[r²SCAN] tetragonal Al2 Cu1 Rh1 (space group P4/mmm, tetragonal): (ρλ)_ab = 15.58 10⁻¹⁶ Ω m², out-of-plane (c-axis) ρλ product = 7.654 10⁻¹⁶ Ω m²
[PET-OMAD-S (machine-learned potential)] B2 cobalt aluminide (space group Pm-3m, cubic): compression modulus = 180 GPa; vs observed: bulk modulus = 162 GPa (CsCl type)
[r²SCAN] fcc Ca (space group Fm-3m), +1% biaxial strain in the (111) plane: resistivity ρ at 300 K = 5.7 micro-ohm cm; vs observed: unstrained Ca (Fm-3m): resistivity = 3.5 μΩ cm (293 K)
[GGA-PBEsol] rutile germania: a-axis length = 4.426 angstrom, cell parameter along the c axis = 2.887 angstrom, mass density = 6.144 g cm⁻³, nearest-neighbor distance averaged over all atoms = 1.885 angstrom, smallest first-neighbour distance of oxygen = 1.885 angstrom, first-shell O bond distance (max.) = 1.917 angstrom; vs observed: a = 4.396 Å (298 K, X-ray powder diffraction), density = 6.239 g/cm³ (tetragonal, 298 K)
[PET-OMat-S (machine-learned potential)] cubic Al1 Na1 Si1 (space group F-43m, cubic): mean phonon thermal conductivity κ_ph at a temperature of 300 K = 6.894 W m-1 K-1, directionally averaged lattice thermal conductivity at 300 K without isotope scattering = 6.901 W m-1 K-1
[r²SCAN] NaLi2As (space group Fm-3m): effective mass of electrons = 0.30 m₀
[LDA] rock-salt strontia, ε_biax = +1.5% in the (001) plane: effective mass of electrons = 0.49 m₀; vs observed: unstrained SrO (Fm-3m): electron mass = 0.77 m_e (polaron, Hall mobility)
[r2SCAN+SOC] γ-Cu3Sn (space group Fm-3m): volume = 14.1 A^3/atom; vs observed: Cu3Sn (Cmcm): volume = 14.29 Å³/atom (293 K, diffraction)
[TPSS] Al3BN4 (space group P-43m): formation energy per atom = -1.19 eV atom⁻¹
[GGA-PBEsol] TaTiMo2 (space group Cmm2): mass density = 10.90 g cm⁻³, nearest-neighbor distance averaged over all atoms = 2.684 angstrom, a-axis length = 3.172 angstrom, b = 4.554 angstrom, cell parameter along the c axis = 8.872 angstrom, ⟨d_NN⟩ (Ti site, 14-fold coordination) = 2.947 angstrom
[GFN1-xTB (tight binding)] cubic boron nitride, ε_biax = +3% in the (110) plane: effective mass of electrons = 0.98 m₀
[r²SCAN] zircon-type lutetium orthovanadate (space group I41/amd, tetragonal): calculated band gap E_g = 3.26 eV; vs observed: band gap = 3.8 eV (single crystal)
[GGA-PBEsol] tetragonal Al1 As1 In2 P2 (space group I-4m2, tetragonal) (remark: without LO-TO splitting): highest-frequency Γ mode without LO–TO splitting = 395 cm-1
[GGA-PBEsol] zinc-blende InP (space group F-43m), at 4 GPa: volume = 24.0 A^3/atom; vs observed: InP (F-43m) at ambient pressure: volume = 25.41 Å³/atom (diffraction)
[GGA-PBEsol] sphalerite (zinc sulphide): polycrystalline longitudinal elastic wave velocity v_l = 5.460 km/s, polycrystalline transverse sound velocity = 2.862 km/s, Debye temperature (elastic) = 356.1 K; vs observed: longitudinal speed of sound = 5.38 km/s (sphalerite), transverse speed of sound = 2.78 km/s (from the shear modulus and density), Debye temperature = 315 K (zincblende)
[PBEsol on HSE06 bands + spin-orbit coupling] AlSb (space group F-43m), +1.5% uniaxial strain along [110]: isotropically averaged electron mobility μ_e at 300 K = 327.0 cm²/(V s), electron mobility along the stress direction at 300 K = 630.4 cm²/(V s), mean transverse electron mobility (⊥ to the loading axis, 300 K) = 175.3 cm²/(V s), μ_p at 300 K (isotropic average) = 787.5 cm²/(V s), μ_p (∥ stress, 300 K) = 395.1 cm²/(V s), average hole mobility perpendicular to the stress at 300 K = 983.7 cm²/(V s); vs observed: unstrained AlSb (F-43m): electron mobility = 200 cm²/(V s) (295 K, Hall mobility); unstrained AlSb (ZnS type, F-43m): hole mobility = 420 cm²/(V s)